First-principles data

Calculations on monoclinic Sn$_5$GeSi$_4$ [Cm] with DFT (PBEsol) yield an E$_{form}$ of 0.1 eV atom⁻¹.

With MACE-MPA-0 (machine-learned potential), we obtain for Ni3CuAl6 [P3m1] an E$_{form}$ of -0.5 eV atom⁻¹.

With r²SCAN+rVV10, we obtain for hexagonal W$_2$MoS$_4$Se$_2$ [P-6m2] a theoretical energy band gap of 1.1 eV.

Calculations on Mg2Cd3SeTe4 [I4mm] with DFT-LDA yield a mean density of states in a window of roughly ±0.2 eV centred on E$_F$ of 0.310 states/eV per atom.

With mTASK, we obtain for cubic Fr$_2$PtF$_6$ [Fm-3m] (keeping the Fr$_2$NiF$_6$ lattice) a theoretical energy band gap of 3.8 eV.

Calculations on tetragonal ZrVCu$_2$Sn$_4$ [P4mm] with PET-OMat-S (machine-learned potential) yield a second-order elastic constant C$_{44}$ of 26.39 GPa, a Poisson's ratio (Hill) of 0.329, a speed of sound (longitudinal, polycrystalline) of 4.044 km/s, a polycrystalline transverse sound velocity of 2.043 km/s and a Debye temperature (elastic) of 254.2 K.

With HSE06 hybrid DFT, we obtain for GeSe2 [Fdd2] a theoretical direct gap E$_g$,dir of 2.624 eV. In the lab, GeSe2 (P21/c) shows a band gap of 2.74 eV (at an unstated temperature).

With r2SCAN meta-GGA, we obtain for rhombohedral Pb$_4$GeS$_4$Se [R3m] an electron band mass of 0.19 mₑ.